1. GeSi9 in R3m, -2% uniaxial strain along [1-100]: PBE unit cell dimension c 47.70 Å, crystallographic density D_x 2.639 g/cm^3, mean nearest-neighbour distance 2.355 Å, shortest Ge–X distance (X in the first shell) 2.373 Å, longest Ge–neighbour distance in the first coordination sphere 2.421 Å, mean transverse normal strain 0.416 %
2. FeMnB8 in C2/m, no. 12, using the MoFeB8 cell parameters: PBE+rVV10L net spin moment 0.1 μB per atom
3. Pb3Si3N8 in C2, no. 5: PET-OMat-S (machine-learned potential) (remark: without LO-TO splitting) highest optical phonon frequency at Γ 889 cm^-1
4. Ga2SbCl in P-6m2, no. 187, under 2 GPa: rev-vdW-DF2 volume per atom 25 A^3/atom
5. Ta2W2SeTe7 in Pm, no. 6: r2SCAN electronic density of states near the Fermi level (within about 0.4 eV) 0.429 states/eV per atom
6. LiZnN in P-43m: PET-OMat-S (machine-learned potential) volume per atom 10 A^3/atom; vs expt.: LiZnN (F-43m): volume = 9.67 Å³/atom (diffraction)
7. ordered Hg0.5Zn0.5Te in R3m, no. 160: PBE compression modulus 38 GPa
8. HfTiMo2C4 in C2/m, -2% uniaxial strain along [010]: PET-MAD-S 1.6 (machine-learned potential) volume per atom 11 A^3/atom
9. SnSe, atomically thin sheet, using the GeSe cell parameters: PW91 min. optical phonon freq. at Γ (imag. as negative) -48.32 cm^-1
10. ZnCs3Br5 in I4/mcm, no. 140, (001) plane strained biaxially by -1.5%: PET-OMAD-S (machine-learned potential) volume per atom 37 A^3/atom
11. MoSe2, sheet, +0.5% uniaxial strain along a shortest lattice vector: Stillinger-Weber (force field) min. optical phonon freq. at Γ (imag. as negative) 166.6 cm^-1
12. B3NP2 in Imm2, no. 44, (100) plane strained biaxially by +1%: GFN1-xTB (tight binding) calculated electronic band gap 2.0 eV